DFT results

Calculations on InS [P-6m2] with GW (G₀W₀@PBE) yield a calculated bandgap energy of 1.39 eV. Measurements on InS (Pnnm) find a band gap of 1.9 eV (single crystal, 300 K, optical measurements).
With PBEsol, we obtain for Pt2InP [Pmn21] (+1% uniaxial strain along [001]) a lattice parameter a of 3.464 angstrom, a lattice constant b of 6.460 angstrom, a lattice constant c of 6.023 angstrom, a volumetric mass density of 13.21 g/cm3, an average distance from each atom to its closest neighbor of 2.465 angstrom and a shortest center-to-vertex distance in the P coordination polyhedron of 2.370 angstrom.
Calculations on Fe$_{8}$Co$_{5}$Pd$_{3}$ intermetallic [Cmm2] ((001) in-plane biaxial strain of +3%) with PBE yield a calculated bandgap energy of 0.00 eV.
Calculations on AlIn$_{2}$P$_{2}$Sb [Imm2] (+2% strain applied along the [001] axis) with r2SCAN yield a mean atomic volume of 26.9 Å3/atom.